When ordered BaZr₀.₅Ti₀.₅O₃ (P4/mmm, #123) (initial structure: P4/mmm) is calculated with BLYP, the computed band gap is 2.12 eV. In experiments on BaZr0.5Ti0.5O3 (alloy, Pm-3m), the band gap is 3.3 eV (diffuse reflectance).
When B4 magnesium selenide ((112̄0)-plane biaxial strain: +4.5%) is calculated with HSE03, the computed band gap is 2.94 eV. Experimentally, unstrained MgSe (zinc blende, F-43m) has a band gap of 4.05 eV (300 K).
When germanium(IV) sulfide (GeS₂) (P4₂/nmc, #137) is calculated with PBE+D3(BJ), the computed band gap is 1.11 eV. In experiments on GeS2 (phase not stated), the band gap is 3.4 eV.
When AlB₅N₆ (P6̄2m, #189) (at 1.5 GPa) is calculated with PBE+D3(BJ), the computed band gap is 3.82 eV.